First-principles data

Within DFT-HSE06, Pb2MgSnSe4 (space group P2/m) is found to have an average volume per atom of 26.7 Å³ per atom. Within DFT-HSE06, Ba3Sr (space group Pmm2) is found to have an average volume per atom of 65.3 Å³ per atom. hexagonal Pd2Ge was studied in DFT-PBEsol, where its average volume per atom equals 14.7 Å³ per atom. Within r2SCAN+SOC, HfSn3Zr4N2 (space group Fmmm) is found to have an average volume per atom of 19.5 Å³ per atom. In2SnGeS4 (space group P2/m) was studied in DFT-PBEsol, where its average volume per atom equals 21.6 Å³ per atom. Within DFT (LDA), L12 TaIr3 (space group Pm-3m) (at 8 GPa) is found to have an average volume per atom of 14.1 Å³ per atom. As measured, TaIr3 (Pm-3m) at ambient pressure has a volume of 14.67 Å³/atom (diffraction). Within EAM (force field), MoPd5 (space group Cmmm) is found to have an average volume per atom of 15.3 Å³ per atom. Bi8Pd3Rh (space group C2/m) was studied in DFT-PBEsol, where its average volume per atom equals 23.9 Å³ per atom.